Formula & Symmetry & Case & observed & Theory & Remark & Computed VBM–CBM gap [eV] \\
\hline
AgVO2(IO3)2 & #56 & - & - & r2SCAN+rVV10 & - & 1.46 \\
WTe2 & Pmn21 & - & WTe2 (1T' monolayer, Pmn21): band gap 0.06 eV (monolayer, film, doped, ARPES) & AM05 & it relaxed far from the starting structure & 0.00 \\
Cs2ZnGe3S8 & P21/c & - & Cs2ZnGe3S8 (phase not stated): band gap 3.32 eV & r2SCAN meta-GGA & it relaxed far from the starting structure & 2.56 \\
cervantite (SbO2) & - & - & band gap 3.26 eV (powder, UV-vis absorption at room temperature) & DFT (PBEsol) & - & 2.05 \\
zinc-blende AlAs & #216 & on the r2SCAN structure & band gap 2.16 eV (approximate) & r2SCAN0 & - & 2.95 \\
Li3NiCoMnO6 & #5 & - & - & LAK & - & 1.65 \\
zircon DyVO4 & - & - & band gap 3.65 eV (powder, diffuse reflectance) & r2SCAN0 & 4f levels left out & 5.68 \\
KV2O4(IO3)3 & #46 & - & - & HSE06, corrected for spin-orbit coupling & - & 2.93 \\
CsDyZnTe3 & #63 & on the r2SCAN+rVV10 structure & band gap 2.12 eV (orthorhombic, approximate) & mBJ & 4f levels left out & 2.06 \\
orthorhombic Ba2SiO4 & - & - & - & DFT (PBE) & - & 4.75 \\
GdAlO3 perovskite & - & - & optical gap 7.08 eV (host exciton energy) & B3LYP & - & 7.24 \\
h-YMnO3 & #185 & on the r2SCAN+U structure & optical gap 1.35 eV (powder, absorption edge) & r2SCAN0 & - & 3.68 \\